At the DFT (PBE) level, AlPt2Tb (Pnma, #62) shows a heat of formation of -1.2 eV per atom.
According to DFT (r2SCAN), LaMnAsSe (Pmmn) has a maximum on-site magnetic moment of 3.98 μB, a magnetization of 0.00 T and an energy change from FM to the most stable non-FM ordering of -405 meV per magnetic atom.
At the DFT (r2SCAN) level, copper disulfide (Pnma, #62) (no spin) shows a cell volume per atom of 19 Å³ per atom. Experiment gives CuS2 (P21) a volume of 15.50 Å³/atom (293 K, diffraction).
At the DFT (r2SCAN) level, Cd4CsAs3 (P4/mmm, #123) shows a net spin moment of 0.0 Bohr magnetons per atom.
At the DFT (PBE) level, Ti2ScB2O (Cmmm, #65) shows a cell volume per atom of 11 Å³ per atom.
According to DFT (r2SCAN), CrCo3AgSe5 (R3m, #160) has a maximum on-site magnetic moment of 2.97 μB, a magnetization of 0.00 T and an energy change from FM to the most stable non-FM ordering of -104.2 meV per magnetic atom.
According to r²SCAN+U ΔSCF, CsRbLu2O4 (Pnma) has a Stokes shift ΔS of Eu²⁺ of 0.88 eV.
According to DFT (PBE), PtHf3 (Pm-3n, #223) has a bulk elastic modulus of 143 GPa.
At the DFT (r2SCAN) level, IrNaP (P4/nmm, #129) shows a net spin moment of 0.0 Bohr magnetons per atom.
According to hybrid DFT (HSE06), zinc tungstate (Fd-3m, #227) has a cell volume per atom of 13 Å³ per atom. When ZnWO4 (P2/c) is measured, the volume is 11.07 Å³/atom (293 K, diffraction).
According to DFT (r2SCAN), LiBeSi3N5 (Cm) has a net spin moment of 0.0 Bohr magnetons per atom.
According to r²SCAN+rVV10, molybdenum(VI) oxide (P21/c, #14) has a heat of formation of -2.1 eV per atom. In the lab, MoO3 (molybdite, Pnma) shows a formation enthalpy of -745.2 kJ/mol (298 K).
According to r²SCANh, SrNaP (P-62m, #189) has a heat of formation of -1.0 eV per atom.
At the hybrid DFT (HSE06) level, BiLi5I4 (P21/m, #11) shows a calculated band gap Eg of 1.0 eV.
According to hybrid DFT (HSE06), TiFe3Sm4O12 (P-1, #2) has a heat of formation of -2.9 eV per atom.
At the r²SCAN+rVV10 level, CsSb2O3Br (Fmm2, #42) shows a cell volume per atom of 26 Å³ per atom.
According to HSEsol, GaAgCs2Br6 (P-3m1, #164) has a calculated direct band gap of 2.72 eV, a density of 4.60 g/cm^3 and an energy above the convex hull of competing phases of 54 meV/atom.
According to DFT (PBE), V3Na2O6 (C2/m, #12) has a net spin moment of 0.1 Bohr magnetons per atom.
At the hybrid DFT (HSE06) level, LiPO3 (C2/c) shows a calculated band gap Eg of 7.8 eV.
At the DFT (r2SCAN) level, TiPdBa2O6 (Fm-3m, #225) shows a cell volume per atom of 13 Å³ per atom.
At the hybrid DFT (HSE06) level, ZnKH3 (Pm-3m, #221) shows a calculated band gap Eg of 0.0 eV.
According to DFT (r2SCAN), TiFe5Al2 (I41/amd) has a density of 6.19 g/cm^3, an energy above the convex hull of competing phases of 46 meV/atom, a cohesive energy of 4.60 eV per atom and a DOS at EF of 0.57 per eV per atom.
According to r²SCAN+rVV10 with independent particles and HSE06's gap, at long wavelengths, Ag3NbSe4 (P-43m) (gap: HSE06, wavelength: 589, thickness: 500) has a static refractive index in the independent-particle approximation of 2.50 and a static birefringence Δn (IPA) of 0.000.
According to DFT (r2SCAN), BeCs2S2 (Ibam, #72) has a net spin moment of 0.0 Bohr magnetons per atom.
At the DFT (r2SCAN) level, InNaK2F6 (Fm-3m, #225) shows a density of 3.52 g/cm^3, an energy above the convex hull of competing phases of 10 meV/atom and a cohesive energy of 4.04 eV per atom.
At the r²SCAN+U level, alpha-cobalt(II) orthosilicate shows a net spin moment of 0.0 Bohr magnetons per atom.
At the DFT (r2SCAN) level, cubic perovskite thallium manganese chloride (Pm-3m, #221) shows a calculated direct band gap of 3.67 eV.
According to DFT (r2SCAN), Fe2BS (P63/mmc) has a calculated band gap Eg of 0.0 eV.
At the hybrid DFT (HSE06) level, Ga2AgNaO4 (I-4, #82) shows a calculated band gap Eg of 2.5 eV.
According to r²SCAN+U, Ba3Mo2O2(PO4)4 (P-1) has a cell volume per atom of 15 Å³ per atom.
At the DFT (PBEsol) level, thallium tetrafluoroaluminate (C2/c, #15) shows a heat of formation of -3.0 eV per atom.
At the DFT (r2SCAN) level, Ni2Y3 (C2/m, #12) shows a maximum on-site magnetic moment of 0.07 μB, a magnetization of 0.04 T, a magnitude of the spin polarization at the Fermi level of 19 % and an energy change from FM to the most stable non-FM ordering of 11.3 meV per magnetic atom.